compound; space group; case; theory; remark; bulk modulus [GPa]; expt.
W; Im-3m; -; DFT-LDA; -; 348; bulk modulus = 323.2 GPa (bcc)
triclinic Nb4BiAgO12; P-1, triclinic; -; SevenNet-0 (machine-learned potential); -; 44; -
Sc4TiN4P; Cm; -; MACE-MPA-0 (machine-learned potential); -; 133; -
tetragonal TiHf2N2O; I4/mmm, tetragonal; -; SevenNet-l3i5 (machine-learned potential); -; 245; -
trigonal CsRbGeF6; P3m1, trigonal; -; SevenNet-l3i5 (machine-learned potential); -; 13; -
monoclinic NiPdGeSi; Pm, monoclinic; -; SevenNet-0 (machine-learned potential); -; 140; -
geikielite (magnesium titanium trioxide); R-3, rhombohedral; -; rigid-ion Morse (force field); -; 165; bulk modulus = 161 GPa (single crystal, high-pressure single-crystal X-ray diffraction)
rhombohedral NbSSe; R3m, rhombohedral; -; GFN1-xTB (tight binding); -; 69; -
cubic scandium(III) nitride; F-43m, cubic; on the lattice of InN; r²SCAN; -; 115; ScN (Fm-3m): bulk modulus = 221 GPa (powder, synchrotron XRD in a diamond anvil cell to 53.9 GPa)
rhombohedral GaB4P4As; R3m, rhombohedral; -; SevenNet-0 (machine-learned potential); -; 124; -
zinc-blende GaN; F-43m; -; GFN1-xTB (tight binding); -; 97; GaN (wurtzite, P63mc): bulk modulus = 187 GPa (high-pressure X-ray diffraction)
cubic trilithium phosphide; Fm-3m, cubic; -; PW91; -; 44; Li3P (hexagonal Na3As-type, P63/mmc): bulk modulus = 30 GPa (powder, 300 K, XRD pressure-volume data)
tetragonal tantalum monophosphide; I4_1md, tetragonal; -; r²SCAN; -; 212; bulk modulus = 225 GPa (synchrotron XRD in a diamond anvil cell)
rhombohedral AgF2H; R-3m, rhombohedral; -; GGA-PBE; -; 37; -
rhombohedral GaInSe2; R3m, rhombohedral; -; PBE+D3(BJ); -; 29; -
MgO; Fm-3m; -; GGA-PBE; -; 150; bulk modulus = 161.6 GPa (rocksalt, single crystal, ultrasonic resonance)
tetragonal Co10B4CTe; I422, tetragonal; -; MACE-MPA-0 (machine-learned potential); -; 238; -
argutite (germanium oxide); -; -; GGA-PBE; doubtful; 202; bulk modulus = 257.6 GPa (rutile structure, 298 K, adiabatic)
Pt; Fm-3m; -; DFT-LDA; -; 301; bulk modulus = 282.7 GPa (fcc, 298 K, derived from single-crystal elastic constants)
FePtNi2; F-43m; -; EAM (force field); -; 201; -
cubic TaBaSbO6; F-43m, cubic; -; GGA-PBEsol; -; 194; -
cubic Ti2CaBaO6; Fm-3m, cubic; -; MACE-MPA-0+D3(BJ) (machine-learned potential); -; 186; -
orthorhombic TiZr2Hf2N5; Immm, orthorhombic; -; PET-OMat-S (machine-learned potential); -; 242; -
HfNiSi; F-43m; -; PET-OMat-S (machine-learned potential); -; 160; -
cubic ruthenium monosilicide; P2_13, cubic; on the lattice of CoSi; PET-MAD-S 1.6 (machine-learned potential); -; 468; -
cubic platinum disulphide; Pa-3, cubic; -; DFT-LDA; -; 161; -
CoNi2Cu2; R-3m; -; PET-OMat-S (machine-learned potential); -; 173; -
SnSi; P21; -; PET-OMat-S (machine-learned potential); -; 40; -
AuCu3-type ScIn3; Pm-3m; -; AM05; -; 64; -
trigonal Cd3SeTe2; P3m1, trigonal; -; GGA-PBE; -; 38; -
trigonal ZnHgSSe; P3m1, trigonal; -; r²SCAN; -; 61; -
trigonal elemental selenium; -; -; GGA-PBEsol; doubtful: it relaxed to a cell whose proportions differ from the given one's by over 8%; 34; bulk modulus = 9.1 GPa (hexagonal, 298 K)